Calculated properties

[PBEsol] Ni4Pt3Co (C2/m): near-Fermi-level density of states (DOS, window half-width ≈ 0.2 eV) = 1.317 states/eV per atom, spin polarization near the Fermi level = -69.27 %, largest atomic spin magnetic moment = 1.847 μB
[PBEsol] CuGeNS (R3m): near-Fermi-level density of states (DOS, window half-width ≈ 0.2 eV) = 0.170 states/eV per atom, Fermi velocity averaged over the Fermi surface = 3.286 10⁵ m/s
[vdW-DF-C09] InCuPd2 (P4/mmm): near-Fermi-level density of states (DOS, window half-width ≈ 0.2 eV) = 0.211 states/eV per atom, Fermi velocity averaged over the Fermi surface = 5.950 10⁵ m/s
[r²SCAN+rVV10] InB4N2As3 (R3m), in the InB4N2P3 lattice: near-Fermi-level density of states (DOS, window half-width ≈ 0.2 eV) = 0.124 states/eV per atom
[HISS] Zn4Ag3CuLi (Imm2), (010) in-plane biaxial strain of +1.5%, no out-of-plane cell relaxation: near-Fermi-level density of states (DOS, window half-width ≈ 0.2 eV) = 0.219 states/eV per atom, E_strained − E_unstrained = 3.989 meV/atom, average of the two in-plane principal stresses (tension taken as positive) = 2.740 GPa
[rVV10] Mn5Si2Al (I4/mmm), in the Mn5Ga2Al lattice: near-Fermi-level density of states (DOS, window half-width ≈ 0.2 eV) = 0.604 states/eV per atom, spin polarization near the Fermi level = -13.97 %, largest atomic spin magnetic moment = 1.829 μB, MAE per atom (> 0 for easy axis) = 0.150 meV/atom, magnetocrystalline anisotropy constant K (K > 0 for an easy axis) = 1.877 MJ/m³, atomic orbital magnetic moment (most magnetic element) = 0.026 μB
[PBEsol] PdTiGe (P-62m), +1% uniaxial deformation along [1-100]: near-Fermi-level density of states (DOS, window half-width ≈ 0.2 eV) = 0.516 states/eV per atom, E_strained − E_unstrained = 0.688 meV/atom, uniaxial normal stress (compression negative) = 1.553 GPa
[HISS] Ni3Cu2 (R-3m): near-Fermi-level density of states (DOS, window half-width ≈ 0.2 eV) = 0.225 states/eV per atom, spin polarization near the Fermi level = -8.15 %, largest atomic spin magnetic moment = 1.040 μB
[AM05+U+SOC] CuNdSi (P4/nmm): near-Fermi-level density of states (DOS, window half-width ≈ 0.2 eV) = 0.543 states/eV per atom, largest atomic spin magnetic moment = 2.916 μB, maximum absolute local orbital moment = 3.253 μB
[r2SCAN] WCoBa2O6 (Fm-3m): near-Fermi-level density of states (DOS, window half-width ≈ 0.2 eV) = 0.503 states/eV per atom, spin polarization near the Fermi level = -100 %, largest atomic spin magnetic moment = 2.692 μB [lab value: ordered moment 2 μB (cubic double perovskite, rock-salt ordered, powder, for Co, 2 K, neutron diffraction)]
[r2SCAN] TaCoRuAl5 (Pmm2): near-Fermi-level density of states (DOS, window half-width ≈ 0.2 eV) = 0.252 states/eV per atom, modulus of rigidity (Hill average) = 58.58 GPa, aggregate Young's modulus Y (VRH) = 156.8 GPa, Poisson's ratio νH in the Hill approximation = 0.338, isotropic aggregate VP = 5.860 km s⁻¹, isotropic aggregate VS = 2.899 km s⁻¹
[r2SCAN] MnMgSi (P4/nmm), [001] axis strained by +2.4%, remaining dimensions unchanged: near-Fermi-level density of states (DOS, window half-width ≈ 0.2 eV) = 0.523 states/eV per atom, spin polarization near the Fermi level = -22.18 %, largest atomic spin magnetic moment = 2.702 μB
[PBEsol] AlInNSb (P2_1/m): near-Fermi-level density of states (DOS, window half-width ≈ 0.2 eV) = 0.186 states/eV per atom, modulus of rigidity (Hill average) = 23.18 GPa, aggregate Young's modulus Y (VRH) = 60.62 GPa, Poisson's ratio νH in the Hill approximation = 0.308, isotropic aggregate VP = 3.686 km s⁻¹, isotropic aggregate VS = 1.943 km s⁻¹
[r²SCAN-L] Ag2PtSc (P4/mmm): near-Fermi-level density of states (DOS, window half-width ≈ 0.2 eV) = 0.668 states/eV per atom, Fermi velocity averaged over the Fermi surface = 4.424 10⁵ m/s
[mBEEF] Mo3Zr (Immm), in the TiMo3 lattice: near-Fermi-level density of states (DOS, window half-width ≈ 0.2 eV) = 0.558 states/eV per atom, Fermi velocity averaged over the Fermi surface = 6.791 10⁵ m/s
[PBEsol+SOC] NiAgF4 (Cmmm): near-Fermi-level density of states (DOS, window half-width ≈ 0.2 eV) = 0.404 states/eV per atom, largest atomic spin magnetic moment = 1.035 μB, maximum absolute local orbital moment = 0.117 μB
[PBEsol] Al4CuIrBa2 (Amm2), -2.4% (100) biaxial strain: near-Fermi-level density of states (DOS, window half-width ≈ 0.2 eV) = 0.529 states/eV per atom, E_strained − E_unstrained = 8.287 meV/atom, average of the two in-plane principal stresses (tension taken as positive) = -2.475 GPa
[PBEsol] AlGa6La (P4/mmm), +3% uniaxial deformation along [110]: near-Fermi-level density of states (DOS, window half-width ≈ 0.2 eV) = 0.379 states/eV per atom, uniaxial normal stress (compression negative) = 0.482 GPa
[optB88-vdW] WSnS4 (Cm): near-Fermi-level density of states (DOS, window half-width ≈ 0.2 eV) = 0.322 states/eV per atom
[r²SCAN+rVV10] CrV2S4Se2 (P3m1): near-Fermi-level density of states (DOS, window half-width ≈ 0.2 eV) = 0.333 states/eV per atom, spin polarization near the Fermi level = 19.94 %, largest atomic spin magnetic moment = 2.340 μB
[AM05] Ga5PtSc3 (P-62m): near-Fermi-level density of states (DOS, window half-width ≈ 0.2 eV) = 0.254 states/eV per atom
[HSE06] Zr2BN (Cmcm): near-Fermi-level density of states (DOS, window half-width ≈ 0.2 eV) = 0.240 states/eV per atom, modulus of rigidity (Hill average) = 134.3 GPa, aggregate Young's modulus Y (VRH) = 334.5 GPa, Poisson's ratio νH in the Hill approximation = 0.245, isotropic aggregate VP = 7.663 km s⁻¹, isotropic aggregate VS = 4.453 km s⁻¹
[r2SCAN] RuTi7 (I4/mmm): near-Fermi-level density of states (DOS, window half-width ≈ 0.2 eV) = 1.576 states/eV per atom
[mTASK] Fe2SrS6 (P-31m): near-Fermi-level density of states (DOS, window half-width ≈ 0.2 eV) = 0.329 states/eV per atom